Calculated properties

compound	symmetry	system	measured	method	result
Sr2Si3Al	P-6m2	on the lattice of Sr2Ga3Al	-	HISS	calculated bandgap 0.00 eV
tetragonal Na2HgSiSe4	I-42m, no. 121	-	-	DFT (r2SCAN)	density 4.349 g/cm^3; avg. NN distance rNN 2.471 Å; unit-cell edge length a 5.811 Å; lattice constant c 13.36 Å; avg. distance from Na to its 4 NNs 2.829 Å
Sn2TaSe4Te2	C2/m	-0.5% biaxial strain in the (001) plane	-	r2SCAN+D3(BJ)	cell volume per atom 27.5 Å3/atom
monoclinic K3GeSe3	C2/m, no. 12	-1.2% biaxial strain in the (010) plane	-	DFT-LDA	strain energy 1.355 meV per atom; mean biaxial stress (tension positive) -0.648 GPa
orthorhombic Sc2WN4	Fddd, no. 70	-	-	MACE-MPA-0+D3(BJ) (machine-learned potential)	heat of formation -1.23 eV/atom
cubic KTaO3	Pm-3m, no. 221	-2.4% uniaxial strain along [001]	unstrained KTaO3 (Pm-3m): smallest direct gap 4.35 eV (single crystal, spectroscopic ellipsometry)	hybrid DFT (HSE06)	calculated minimum direct band gap 4.221 eV
tetragonal CuAu2Zn	P4/mmm, no. 123	-	-	rMS-RPBEl	heat of formation -0.18 eV/atom
γ-Ge3N4	Fd-3m, no. 227	-2% uniaxial strain along [001]	-	hybrid DFT (HSE06)	calculated minimum direct band gap 3.315 eV; strain energy 3.902 meV per atom; uniaxial stress σ (positive in tension) -6.336 GPa